GdWB2 [Pmmn] / r²SCAN / calculated VBM–CBM gap 0.00 eV
Cr2InKF6 [I422, no. 97] / r2SCAN+U / calculated VBM–CBM gap 1.86 eV
BeTe2 [P-42_1m, no. 113] / rVV10 / calculated monolayer E_g,dir − E_g 0.13 eV / isolated-layer ionization energy IE (work function if metallic) 5.69 eV / vacuum-level shift from one side of a freestanding layer to the other 0.00 eV / calculated band gap increase from bulk to freestanding monolayer 0.78 eV / 2D magnetization M_2D of a freestanding layer 0 μB per nm²
SrF2 [P-62m, no. 189] / r2SCAN0 / average volume per atom 14.4 Å^3/atom; vs experimental value: SrF2 (Fm-3m): volume = 16.26 Å³/atom (diffraction)
ZnAg2Ti6 [I4/mmm, no. 139], spin-unpolarized / r²SCAN / formation energy -0.09 eV atom⁻¹
Ag2Ba [P6/mmm, no. 191] / r²SCAN / rigidity modulus 16 GPa / Young's modulus of elasticity 42 GPa
CuRhS2 [P3m1] / HSE / calculated VBM–CBM gap 0.91 eV
Re2MnO8 [C2/m, no. 12] / r2SCAN+rVV10 / density 5.82 g/cm³ / E_hull (compound itself excluded from the hull) 14 meV per atom / cohesion energy 5.68 eV atom⁻¹; vs experimental value: Re2MnO8 (phase not stated): density = 5.12 g/cm³
WFeCl6 [P2, no. 3] / r2SCAN+U+rVV10 (remark: the magnetic order is undecided) / highest magnetic moment on any atom 3.60 μ_B / magnetisation μ_0M 0.13 T
V2Sr3Li4N6 [C2/m, no. 12] / r2SCAN+rVV10 / total magnetic moment per atom 0.00 μ_B/atom
TaCs3S4 [P2_13, no. 198] / r2SCAN+rVV10 / density 4.09 g/cm³ / E_hull (compound itself excluded from the hull) 29 meV per atom / cohesion energy 4.39 eV atom⁻¹
Mo2Cs3Br9 [P6_3/mmc, no. 194] / r2SCAN+rVV10 / total magnetic moment per atom 0.00 μ_B/atom
ZnGdGe [P6_3/mmc, no. 194] / r²SCAN / exothermicity of the N2 uptake reaction 2.84 eV per molecule / N2 mass uptake (step 1) 3.2 %
Mn2LiSe2S [Cmc2_1, no. 36] / r²SCAN / total magnetic moment per atom 1.50 μ_B/atom
braggite Pt3PdS4 / r²SCAN / total magnetic moment per atom 0.00 μ_B/atom
K2Pt [P63/mmc] / HSE / calculated E_g^dir 1.96 eV
POI3 [C2] / optB86b-vdW / density 3.96 g/cm³ / E_hull (compound itself excluded from the hull) 152 meV per atom
BaCa2As2 [P-3m1] / HSE06 with spin-orbit coupling / valley splitting Δ_v of the valence band edge at the HSE06 level 0.000 meV / direct–fundamental bandgap difference ΔE_g in HSE06 with SOC 0.20 eV
IrNiBa2O6 [Fm-3m, no. 225], double counting: following, kelvin: 600 / PBEsol+DMFT at 600 K, paramagnetic / band gap of the paramagnetic state from DMFT 0.0 eV / largest long-lived local moment along one axis in paramagnetic DMFT 1.8 μ_B / largest equal-time local moment ⟨m_z²⟩^(1/2) from dynamical mean-field theory (DMFT) 1.87 μ_B
K2Fe5O8 [P-3] / r2SCAN+U / density 3.30 g/cm³ / E_hull (compound itself excluded from the hull) 156 meV per atom / total DOS at the Fermi energy 0.13 per eV per atom
NiReTi2 [Fm-3m, no. 225] / r²SCAN / total magnetic moment per atom 0.00 μ_B/atom
CsAlC2N4 [I4/mcm, no. 140] / r2SCAN+rVV10, under hydrostatic pressure / bulk modulus under hydrostatic pressure 25 GPa
FeCuCs2Cl6 [I4/mmm, no. 139] / r2SCAN+U+rVV10 / average volume per atom 24.7 Å^3/atom
Cu2B6S3 [I4_122, no. 98] / r2SCANh / average volume per atom 12.5 Å^3/atom